First-principles data

* B2 NiGa (Pm-3m, No. 221): r2SCAN DOS near E_F (about ±0.2 eV) 0.409 states/eV per atom, mean carrier speed at the Fermi energy 7.290 10⁵ m/s
* ordered Sn0.5Ge0.5 (R-3m, No. 166), -4.5% biaxial strain parallel to (11-20): PBEsol atomic volume 27.4 Å³ per atom
* B2 cobalt aluminide, cell parameters taken from CoFe: AM05 DOS near E_F (about ±0.2 eV) 0.373 states/eV per atom, largest local spin magnetic moment μ_spin 0.000 Bohr magnetons
* ordered Mg0.5Zn0.5Sc2O4 (F-43m, No. 216): rigid-ion Morse (force field) compression modulus 163 GPa
* HfZr3O8 (P1): PBE average electron effective mass 1.48 m_e
* YScInAlO6 (R3, No. 146), +1.5% strain applied along the [1-100] axis: HSE06 calculated bandgap energy 5.17 eV
* MnFePtCo (P4mm, No. 99): MACE-MPA-0 (machine-learned potential) Hill-averaged shear modulus G_H 63.88 GPa, Young's modulus E in the Hill approximation 171.7 GPa, elastic stiffness constant C11 265.7 GPa, elastic stiffness constant C12 94.87 GPa, elastic stiffness constant C13 182.3 GPa, elastic stiffness constant C33 224.3 GPa
* SeICl (R-3, No. 148): PBE0@PBE calculated bandgap energy 2.19 eV
* Ru2Co3Au3 (P4mm, No. 99), +2% strain applied along the [100] axis: PBEsol net spin moment 0.92 μ_B/atom
* ZrI2, sheet: PBEsol ionization energy 4.12 eV
* Hf3NbO8 (P-4m2), +1% biaxial strain in the (001) plane: PBE (remark: doubtful) strain energy 3.900 meV atom⁻¹
* WN (I4/mmm): PBE+D3(BJ) atomic volume 11.8 Å³ per atom [lab value: WN (P-6m2): volume = 10.23 Å³/atom (diffraction)]
* TaAl5 (P-3m1, No. 164): WC calculated bandgap energy 0.00 eV
* Pd2AuAg (Fm-3m): RPBE (remark: doubtful) DOS near E_F (about ±0.2 eV) 0.510 states/eV per atom, mean carrier speed at the Fermi energy 3.614 10⁵ m/s
* YAlN2 (P4/mmm): PBEsol calculated bandgap energy 0.52 eV
* TiO2-II (Pbcn), +0.8% uniaxial strain along [001]: GFN1-xTB (tight binding) softest optical mode frequency at q = 0 (negative if unstable) 135.8 cm-1